Calculations on GaBr2 (P-3m1) with r2SCAN+rVV10 yield a cell volume per atom of 26.5 A^3/atom.
With rSCAN, we obtain for MoNb2Al (No. 71) a calculated band-gap energy of 0.00 eV.
Calculations on LiLa2NbO6 (P21/c) (+1.2% biaxial strain in the (001) plane) with r2SCAN meta-GGA yield a cell volume per atom of 13.0 A^3/atom.
Calculations on SnIn4Te4 (No. 205) with DFT (PBEsol) yield a bulk modulus B of 20 GPa.
With HSE06+D3(BJ), we obtain for C6F4BrNO (No. 4) a calculated band-gap energy of 2.53 eV.
Calculations on In2Ag2MgSr (No. 164) (+1% biaxial strain in the (0001) plane) with DFT (PBEsol) yield a calculated band-gap energy of 0.00 eV.
Calculations on PtAs (No. 194) with TM yield a DOS within ~0.2 eV of E_F of 0.500 states/eV per atom and a mean carrier speed at the Fermi energy of 6.307 10⁵ m/s.
Calculations on CrSi2-type tantalum digermanide with DFT-LDA yield a cell volume per atom of 15.5 A^3/atom. In experiments on it, the volume is 15.79 Å³/atom (diffraction).